First-principles data

When rhombohedral In₄Ga₃P₃As₄ (R3m, #160) (under uniaxial strain of -3% in the [0001] direction) is calculated with r²SCAN, the lattice constant a is 4.152 Å, the lattice constant c is 68.83 Å, the density is 5.144 g/cm³, the mean distance to the nearest neighbour is 2.460 Å, the shortest distance from As to its first shell of neighbours is 2.410 Å and the longest distance from As to its first shell of neighbours is 2.605 Å.
We ran MN15-L on tetragonal W₂Ru (P4/mmm, #123) (fixed Ta₂Ru cell) and found that its density of states within about 0.2 eV of the Fermi level is 1.355 states/eV per atom.
We ran RS-DDH on tetragonal LiO (P4₂/mnm, #136) (-2% (001) biaxial strain) and found that its calculated smallest direct gap is 7.998 eV. Measurements on unstrained LiO (P63/mmc) find an optical gap of 3.0 eV (powder, 295 K, UV/Vis diffuse reflectance).
When Ba2Ca2AgAu3Bi4 (Cm) is calculated with GGA-PBEsol, the mean distance from Au to its 3 nearest neighbours is 2.849 Å and the mean distance from Ag to its 3 nearest neighbours is 2.859 Å.
When orthorhombic Ag₂GeSeTe₂ (Cmc2₁, #36) is calculated with r²SCAN, the volume is 29.4 Å³ per atom.
We ran vdW-DF on tetragonal YAu₅ (P4/mmm, #123) and found that its formation energy is -0.41 eV per atom.
We ran rVV10 on orthorhombic RuNO₂F₆ (Cmmm, #65) (under an applied pressure of 6 GPa) (remark: doubtful: it relaxed to a cell whose proportions differ from the given one's by over 8%; without LO-TO splitting) and found that its highest zone-center phonon frequency is 2328 cm⁻¹.
When Cs2HfCl4Br2 (C2/m) is calculated with HSE (remark: without LO-TO splitting), the highest zone-center phonon frequency is 307 cm⁻¹.
We ran DD-r²SCANH on orthorhombic ScGaAlN₃ (Imm2, #44) (under an applied pressure of 2.5 GPa) and found that its calculated smallest direct gap is 3.647 eV.
When orthorhombic Ba₂CaO₃ (Immm, #71) (fixed Ba₂SrO₃ cell) is calculated with r²SCAN, the calculated band gap is 2.60 eV.
We ran r²SCAN on orthorhombic Cu₂SiS₂Se (Imm2, #44) (fixed Cu₂GeS₂Se cell) and found that its calculated smallest direct gap is 0.452 eV.
We ran DD-RSH-CAM on tetragonal perovskite PbTiO₃ (under uniaxial strain of -0.75% in the [110] direction) and found that its calculated band gap is 3.64 eV.
We ran GGA-PBEsol on hexagonal ordered Y₂In₀.₅Al₀.₅ (P6̄m2, #187) (remark: without LO-TO splitting) and found that its highest zone-center phonon frequency is 235 cm⁻¹.
We ran r²SCAN on tetragonal ScAg₂Si₂ (I4/mmm, #139) (fixed EuAg₂Si₂ cell) (remark: without LO-TO splitting) and found that its highest zone-center phonon frequency is 479 cm⁻¹.
We ran HSE12 on rhombohedral ordered Sn₀.₂₅Ge₀.₇₅ (R3̄m, #166) (under uniaxial strain of +1% in the [112̄0] direction) and found that its volume is 25.8 Å³ per atom.
We ran r²SCAN+rVV10 on Sn2O3 (C2/m) and found that its formation energy is -1.64 eV per atom.
We ran r²SCAN on Y2Ga2AlAs5 (R3m) and found that its mean electron effective mass is 0.09 electron masses.
We ran SevenNet-0 (machine-learned potential) on NaYSeTe (I212121) and found that its formation energy is -1.28 eV per atom.
When hexagonal NbNiAs (P6̄2m, #189) is calculated with GGA-PBEsol, the density of states within about 0.2 eV of the Fermi level is 0.626 states/eV per atom, the shear modulus (Hill average) is 75.74 GPa, the Young's modulus (Hill average) is 202.4 GPa, the elastic constant C11 is 306.1 GPa, the elastic constant C12 is 129.4 GPa and the elastic constant C13 is 181.5 GPa.
We ran r²SCAN+D3(BJ) on monoclinic AsPTe₃ (Cm, #8) and found that its lowest optical phonon at the zone centre (negative if imaginary) is 34.35 cm⁻¹.
When SrLaCdIn (F-43m) is calculated with HSE, the calculated band gap is 0.00 eV.
When cubic ordered Hf₀.₂₅Zr₀.₇₅C (Pm3̄m, #221) (fixed HfNb₃C₄ cell) is calculated with DFT-LDA, the calculated band gap is 0.00 eV.
When V2CoSi2 (Immm) is calculated with GGA-PBEsol, the formation energy is -0.54 eV per atom.
We ran r²SCAN on orthorhombic HfTi₂O (Cmmm, #65) and found that its lowest optical phonon at the zone centre (negative if imaginary) is 155.8 cm⁻¹, its electron-phonon coupling constant λ is 0.300 and its electrons' mean free path at 300 K is 6.920 nm.
We ran GGA-PBEsol on hexagonal AgF (P6₃/mmc, #194) (remark: without LO-TO splitting) and found that its highest zone-center phonon frequency is 328 cm⁻¹.
When delafossite PdCoO₂ is calculated with r²SCAN, the lattice constant a is 2.825 Å, the lattice constant c is 17.75 Å, the density is 8.009 g/cm³, the mean distance to the nearest neighbour is 1.919 Å, the shortest distance from O to its first shell of neighbours is 1.892 Å and the longest distance from O to its first shell of neighbours is 2.000 Å. When it is measured, a = 2.83, c = 17.745 Å (3R delafossite, powder X-ray diffraction).
When orthorhombic Ca₃GeF₂ (Cmcm, #63) is calculated with GGA-PBEsol, the bulk modulus is 45 GPa.
When triclinic MnWO₄ (P1̄, #2) (fixed CuWO₄ cell) is calculated with HSE, the calculated band gap is 2.87 eV.
We ran DFT-LDA on LiCu2VSeS3 (Cm) and found that its bulk modulus is 31 GPa.
When infinite-layer CaCuO₂ (under uniaxial strain of +1.5% in the [110] direction) is calculated with HSE, the calculated band gap is 0.00 eV. Measurements on unstrained CaCuO2 (P4/mmm) find a band gap of 1.5 eV.
When GdCuO2 (P63/mmc) (at 4.5 GPa) is calculated with rigid-ion Morse (force field) (remark: doubtful: it relaxed to a cell whose proportions differ from the given one's by over 8%), the lowest optical phonon at the zone centre (negative if imaginary) is -38.71 cm⁻¹.
When face-centered cubic Au (under uniaxial strain of +0.75% in the [111] direction) is calculated with GGA-PBEsol, the calculated band gap is 0.00 eV. Measurements on unstrained Au (Fm-3m) find a band gap of 0 eV (a metal, no gap).